First-principles data

## CaCu5-type LaCu5 (P6/mmm)
LDA results
atomic volume: 15 Å³/atom

## NaCl-type SrTe, +2.4% biaxial strain parallel to (110)
PBE results
atomic volume: 39 Å³/atom

## YGaN2 (P-4m2, No. 115), -3% biaxial strain parallel to (001)
PET-OMAD-S (machine-learned potential) results
atomic volume: 14 Å³/atom

## Ru4GeSi3 (R3)
PBEsol results
atomic volume: 13 Å³/atom

## NaHF2 (R-3m, No. 166)
SevenNet-l3i5 (machine-learned potential) results
atomic volume: 12 Å³/atom
measured: volume 11.98 Å³/atom (diffraction)

## ordered Ge0.25Si0.75 (P-4m2, No. 115), +3.6% biaxial strain parallel to (110)
Tersoff (force field) results
atomic volume: 21 Å³/atom

## Na2Te (Fm-3m, No. 225), -3% axial strain in the [001] direction
PET-OMat-S (machine-learned potential) results
atomic volume: 32 Å³/atom
measured: unstrained Na2Te (Fm-3m): volume 32.42 Å³/atom (diffraction)

## LuBi2O4Cl (P4/mmm, No. 123)
r²SCAN results
atomic volume: 16 Å³/atom
measured: volume 16.18 Å³/atom (diffraction)

## NaNCO (R3m, No. 160)
r²SCAN results
atomic volume: 14 Å³/atom
measured: volume 13.93 Å³/atom (diffraction)

## InGaN2 (P-4m2), -1.2% uniaxial strain along [001]
PBEsol results
atomic volume: 13 Å³/atom

## B2 YZn (Pm-3m)
revPBE results
atomic volume: 23 Å³/atom
measured: volume 22.56 Å³/atom (diffraction)

## α-ThSi2-type LaSi2 (I4_1/amd, No. 141)
PBEsol results
atomic volume: 21 Å³/atom

## SrHgO2 (R-3m, No. 166), +0.75% biaxial strain parallel to (0001)
MACE-MPA-0 (machine-learned potential) results
atomic volume: 21 Å³/atom
measured: unstrained SrHgO2 (P3221): volume 20.14 Å³/atom (diffraction)

## beta-PdCu, -2% axial strain in the [110] direction
r²SCAN results
atomic volume: 13 Å³/atom
measured: unstrained PdCu (Pm-3m): volume 13.34 Å³/atom (diffraction)

## InBN2 (P-4m2, No. 115), +0.5% biaxial strain parallel to (110)
PBEsol results
atomic volume: 10 Å³/atom

## Ta6SnSb (Pm-3)
MS2 results
atomic volume: 18 Å³/atom